Computed values

At the GGA-PBEsol level, Pt3Zn3Sn2 (Pmm2) (+2% uniaxial strain along [100]) shows a volume per atom of 16.4 Å^3/atom.
According to GGA-PBE, fluorite-type lead(II) fluoride has a lowest optical phonon frequency at Γ (imaginary shown as negative) of 94.13 cm^-1, an orientationally averaged electronic relative permittivity ε_r,∞ of 3.283, a long-wavelength index of refraction (isotropic average) of 1.812 and a birefringence n_∥ − n_⊥ relative to the optic axis of 0.000. Experiment gives it an electronic permittivity of 2.9 (fluorite, approximate value) and a refractive index of 1.73 (cubic, at 2000 nm).
According to PBE0@PBE, CsKCl2 (R-3m, #166) (under biaxial strain of +1% in the (0001) plane, other dimensions fixed) has a calculated bandgap energy of 7.05 eV.
According to GGA-PBEsol, normal spinel magnesium gallate has an a-axis lattice constant of 8.365 angstrom, a density of 5.169 g/cm3, a nearest-neighbor distance averaged over all atoms of 1.981 angstrom, a d_min(O–first shell) of 1.972 angstrom and a distance from O to its farthest first-shell neighbor of 2.002 angstrom. Experimentally, it has a = 8.295 Å (spinel) and a density of 5.298 g/cm³ (spinel, X-ray density).
According to DFT-LDA, TaVN2 (P-6m2, #187) (P = 6 GPa) has a volume per atom of 9.2 Å^3/atom.
At the PET-OMat-S+D3(BJ) (machine-learned potential) level, InGa4As5 (Imm2, #44) (+1% (001) biaxial strain) shows a strain energy per atom of 1.326 meV atom⁻¹ and a mean in-plane stress (negative in compression) of 0.876 GPa.
At the r²SCAN level, wurtzite indium arsenide (remark: without LO-TO splitting) shows a highest-frequency Γ mode without LO–TO splitting of 212 cm^-1. In the lab, InAs (P63mc) shows a highest zone-centre phonon of 217.2 cm⁻¹ (nanostructure, 78 K, Raman scattering).
According to rev-vdW-DF2, Mo4STe7 (P3m1) has a volume per atom of 24.3 Å^3/atom.
At the GGA-PBE level, SrZn2Ge2 (I4/mmm, #139) shows a volume per atom of 21.0 Å^3/atom.
According to PET-OMAD-S (machine-learned potential), willemite-II silicon nitride (I-43d, #220) (+1.5% uniaxial strain parallel to [001]) has a volume per atom of 9.7 Å^3/atom. In the lab, unstrained Si3N4 (P63/m) shows a volume of 10.42 Å³/atom (diffraction).
At the optB88-vdW level, Mo2CoNiSi2 (R-3m, #166) (+1.5% uniaxial strain parallel to [11-20]) shows an electronic DOS in a window of about ±0.2 eV centered on the Fermi energy of 0.637 states/eV per atom.
At the SevenNet-0 (machine-learned potential) level, CuInF4 (Cmmm, #65) ([010], [100] shear strain component = +1.8%) shows a strain energy per atom of -0.026 meV atom⁻¹ and a shear stress τ of 0.036 GPa.
At the GGA-PBEsol level, ScLuAl2Se6 (P21/c, #14) shows a volume per atom of 22.7 Å^3/atom.
According to GGA-PBE, Li9Ge4 (P63/mmc, #194) ([1-100], [11-20] shear strain component = +2.25%) has an electronic DOS in a window of about ±0.4 eV centered on the Fermi energy of 0.206 states/eV per atom, a strain energy per atom of 0.659 meV atom⁻¹ and a shear stress τ of 0.634 GPa.
At the PET-OMAD-S+D3(BJ) (machine-learned potential) level, InAlP2 (P-4m2, #115) (+1% uniaxial strain parallel to [110]) shows a lowest optical phonon frequency at Γ (imaginary shown as negative) of 84.52 cm^-1.
According to GGA-PBEsol, MgZnO2 (P4/mmm, #123) (under biaxial strain of +1.5% in the (001) plane, other dimensions fixed) has a static ε_r of 19.0.
According to rev-vdW-DF2, NbAs2 (C2/m) (+1% uniaxial strain along [100], other dimensions held) has a calculated bandgap energy of 0.00 eV. Experiment gives unstrained NbAs2 (C2/m) a band gap of 0 eV (a metal, no gap).
According to GLLB-SC, ScAl5N6 (R3, #146) has a calculated bandgap energy of 6.41 eV.
According to GGA-PBE, Al6P5As (P3m1, #156) has a ΔH_f of -0.60 eV atom⁻¹.
According to PET-OMAD-S (machine-learned potential), Zn3Al2Ge3N8 (Cmm2, #35) has a ΔH_f of -0.44 eV atom⁻¹.
At the PET-MAD-S 1.6 (machine-learned potential) level, WP2 (Cmc21) (+1.2% biaxial strain in the (001) plane) shows a strain energy per atom of 4.815 meV atom⁻¹ and a mean in-plane stress (negative in compression) of 4.267 GPa.
At the HSE level, HgCdSeTe (R3m) (on the lattice of HgZnSeTe) shows a calculated bandgap energy of 0.56 eV.
At the r²SCAN level, Cd4HgSe5 (I-4m2, #119) (under biaxial strain of +3% in the (100) plane, other dimensions fixed) shows a strain energy per atom of 16.59 meV atom⁻¹ and a mean in-plane stress (negative in compression) of 3.055 GPa.
According to PBE+D3(BJ), In4Te2SeS (P3m1, #156) has a second-order elastic constant C44 of 8.63 GPa.
According to GGA-PBEsol, Ga3AlAs4 (Pmm2, #25) (remark: without LO-TO splitting) has a highest-frequency Γ mode without LO–TO splitting of 363 cm^-1.
At the GGA-PBE level, Ti2V2Si3Ge (Pmm2, #25) (remark: doubtful: it includes the strain energy of another functional's geometry) shows a ΔH_f of -0.35 eV atom⁻¹.
According to PBE0@PBE, Au2GeS3 (Fdd2, #43) has a calculated bandgap energy of 1.93 eV.
At the GGA-PBE level, PbSn (R-3m, #166) (remark: without LO-TO splitting) shows a highest-frequency Γ mode without LO–TO splitting of 77 cm^-1.
According to GGA-PBE, LaCrGe3 (P63/mmc, #194) (+1.5% uniaxial strain parallel to [11-20]) has an electronic DOS in a window of about ±0.2 eV centered on the Fermi energy of 0.386 states/eV per atom, a spin polarisation of the electronic states near the Fermi level of -40.78 %, a highest spin magnetic moment among all atomic sites of 1.575 Bohr magnetons, a strain energy per atom of 2.138 meV atom⁻¹ and a stress along the uniaxial loading direction (positive for tension) of 2.521 GPa. As measured, unstrained LaCrGe3 (hexagonal BaNiO3-type, P63/mmc) has an ordered moment of 1.25 μB (for Cr).
According to PET-MAD-S 1.6 (machine-learned potential), Co2Pt3Si10 (I4/mmm, #139) (P = 3 GPa) has a volume per atom of 14.2 Å^3/atom.
According to GGA-PBE, Mg4CdO5 (I4/m, #87) has a ΔH_f of -2.29 eV atom⁻¹.
According to PET-MAD-S 1.6 (machine-learned potential), GeNiSi (F-43m, #216) (-1% (001) biaxial strain) has a volume per atom of 13.9 Å^3/atom.